First-principles data

triclinic C8H5Br3FNO (#2) | r²SCAN+rVV10 | volume per atom: 13.2 A^3/atom; vs measured: volume = 14.17 Å³/atom (296 K, diffraction)
alpha-uranyl hydroxide | r²SCAN+rVV10 | elastic stiffness C44: 10.3 GPa | elastic stiffness C55: 61.1 GPa | elastic stiffness C66: 13.7 GPa
monoclinic Fe2Pd8Al (#12) | DFT (r2SCAN) | zz component of the Fe electric-field-gradient tensor in its principal axis system: -1.51 ×10²¹ V/m² | EFG asymmetry parameter η at the Fe site: 0.87 | zz component of the Al electric-field-gradient tensor in its principal axis system: -1.10 ×10²¹ V/m² | EFG asymmetry parameter η at the Al site: 0.06 | Al quadrupolar coupling magnitude: 3.90 MHz | position of the highest-frequency peak in the aluminum NQR spectrum: 1.17 MHz
BaAl4O7 (Pnma) | hybrid DFT (HSE06) | calculated min. direct gap: 6.14 eV | calculated band gap with SOC: 6.03 eV
rhombohedral Pu2Rh3Ga (#166) | DFT (r2SCAN) | magnetic polarization J: 1.11 T | DOS spin polarization at E_F: 57 %
C10H4Cl2N2S (P-1) | r²SCAN+rVV10 shifted to the HSE06 gap | n_∞: 2.17 | ε_∞: 4.71 | refractive index at 589 nm: 2.70 | long-wavelength Δn: 1.041 | Δn at 589 nm: 2.081 | energy at which direct absorption first reaches 1 per micrometre: 2.18 eV
orthorhombic Ba2AuSe (#63) | r²SCAN+rVV10 | interband ε_2 averaged over 800–2500 nm: 5.4
triclinic Ag2CdIBr3 (#1) | r²SCAN+rVV10 | calculated min. direct gap: 2.05 eV | calculated band gap with SOC: 1.94 eV
Y6As2Te3S (C2/m) | r²SCAN+rVV10 | R(450 nm): 25 % | R(550 nm): 25 % | R(633 nm): 27 % | R(650 nm): 28 %
tetragonal SrCaRuO4 (#107) | DFT (r2SCAN) | ε″ (interband, 0.5 eV): 0.97 | ε″ (interband, 0.75 eV): 0.23 | ε″ (interband, 1 eV): 0.11 | ε″ (interband, 1.25 eV): 0.05 | ε″ (interband, 1.5 eV): 0.03 | ε″ (interband, 2 eV): 0.09
tetragonal Cu2ZnMnTe4 (#121) | r²SCAN+rVV10 | ρλ figure of merit along the worst transport axis: 31.3 ×10⁻¹⁶ Ω m² | transport spin polarisation: 91 %
monoclinic Sr2Ag2Al (#12) | DFT (r2SCAN) | ε″ (interband, 0.5 eV): 81 | ε″ (interband, 0.75 eV): 48 | ε″ (interband, 1 eV): 31 | ε″ (interband, 1.25 eV): 25 | ε″ (interband, 1.5 eV): 20 | ε″ (interband, 2 eV): 11